Computed values

GW (G0W0@PBE) run on cubic BAs (F-43m) finished: calculated E_gap = 1.78 eV; vs lab value: band gap 1.8 eV (approximate value)
PBEsol run on InGaAsSb (R3m), +2% uniaxial strain along [0001] finished: calculated E_gap = 0.00 eV
HSE06@PBE run on monoclinic ordered WS0.5Se1.5 (C2/m, monoclinic), biaxially strained by +3% in the (100) plane finished: calculated E_gap = 1.09 eV
PBEsol run on trigonal LiBS2 (P3m1, trigonal), under uniaxial strain of +1% in the [0001] direction finished: calculated E_gap = 0.69 eV
PBE run on monoclinic Hg6S3Se2Te (Cm, monoclinic) finished: calculated E_gap = 0.00 eV
HSE06@PBE run on tetragonal ordered Ba0.5Ca0.5HfO3 (P4/mmm, tetragonal), same cell size and shape as BaSrHf2O6 finished: calculated E_gap = 5.42 eV
PBE0@PBE run on triclinic KLi3GeO4 (P-1, triclinic) finished: calculated E_gap = 6.20 eV
GW (G0W0@PBEsol) run on monoclinic ScAlO3 (scandium aluminum oxide) (C2/c, monoclinic) finished: calculated E_gap = 6.43 eV
r2SCAN run on rhombohedral KPt2S3 (potassium platinum sulfide) (R-3m, rhombohedral) finished: calculated E_gap = 1.40 eV
HSEsol run on orthorhombic KSnI2Br (Amm2, orthorhombic) finished: calculated E_gap = 0.93 eV
PBEsol run on trigonal intermetallic Au3InBi4 (P-3m1, trigonal) finished: calculated E_gap = 0.00 eV
PBE+D3(BJ) run on hexagonal TaMoSb2Cl2 (P-6m2, hexagonal) finished: calculated E_gap = 0.00 eV
SCAN run on 4H-SiC (P63mc) finished: calculated E_gap = 2.60 eV; vs lab value: band gap 3.3 eV (4H, approximate)
PBEsol0 run on trigonal Sr2GeMnO6 (P-3m1, trigonal) (remark: not the ground state) finished: calculated E_gap = 4.66 eV
optB88-vdW run on orthorhombic ordered W0.6Mo0.4Si2 (Fmmm, orthorhombic), shear strain of +2.4% between the [100] and [001] directions finished: calculated E_gap = 0.00 eV
r2SCAN run on monoclinic Ge5Si9 (C2, monoclinic), biaxially strained by +0.8% in the (001) plane finished: calculated E_gap = 0.64 eV
r2SCAN run on cubic ordered Si0.125Ge0.875 (P-43m, cubic), biaxially strained by -1% in the (110) plane finished: calculated E_gap = 0.43 eV
rVV10 run on tetragonal AgScSb2O7 (I-4m2, tetragonal), at a pressure of 2.5 GPa finished: calculated E_gap = 0.00 eV
AM05 run on cubic La3GaBr3 (lanthanum gallium bromide) (Pm-3m, cubic) finished: calculated E_gap = 0.00 eV
GW (G0W0@PBE) run on WMoSe4 (P-6m2) finished: calculated E_gap = 1.17 eV; vs lab value: Mo0.5W0.5Se2 (monolayer, P63/mmc): optical gap 1.63 eV (monolayer, 12 K, photoluminescence)
PBEsol run on trigonal TaW2Mo2C5 (tantalum tungsten molybdenum carbide) (P3m1, trigonal), at a pressure of 3 GPa finished: calculated E_gap = 0.00 eV
PBEsol run on trigonal HfPb5C3Ge3 (P3m1, trigonal), at a pressure of 4 GPa finished: calculated E_gap = 0.00 eV
PBEsol run on monoclinic ScGaAl2O6 (scandium gallium aluminum oxide) (Cm, monoclinic), same cell size and shape as LuGaAl2O6 finished: calculated E_gap = 3.32 eV
HSEsol run on TaVSn2S6TeSe (P3m1), +2.4% biaxial strain in the (0001) plane, other dimensions held finished: calculated E_gap = 0.00 eV
r2SCAN run on hexagonal TiSTe (P-6m2, hexagonal) finished: calculated E_gap = 0.00 eV
HSE06@PBE run on monoclinic WSSe (Pm, monoclinic), biaxially strained by -3.6% in the (001) plane finished: calculated E_gap = 1.41 eV; vs lab value: WSSe (P3m1): optical gap 1.89 eV (film, 1 layer, 4 K, reflectance contrast and photoluminescence)
PBE run on Sr2MoReO6 (Fm-3m) finished: calculated E_gap = 0.00 eV
optB88-vdW run on rhombohedral ordered PbS0.5Se0.5 (R-3m, rhombohedral) finished: calculated E_gap = 0.58 eV; vs lab value: PbS0.5Se0.5 (alloy, Fm-3m): band gap 0.33 eV (300 K)
HSEsol run on tetragonal SMoO6 (P4/mbm, tetragonal) finished: calculated E_gap = 0.77 eV
PBEsol run on trigonal La2O2Se (P-3m1, trigonal), under uniaxial strain of -2% in the [0001] direction finished: calculated E_gap = 2.45 eV
PBE run on wurtzite ZnSe (P63mc, hexagonal) finished: calculated E_gap = 1.27 eV; vs lab value: band gap 2.87 eV (at 15 K, by transmission spectroscopy, on a single crystal)
PBE+D3(BJ) run on orthorhombic Al3As2Sb (Imm2, orthorhombic), biaxially strained by +2% in the (001) plane finished: calculated E_gap = 1.07 eV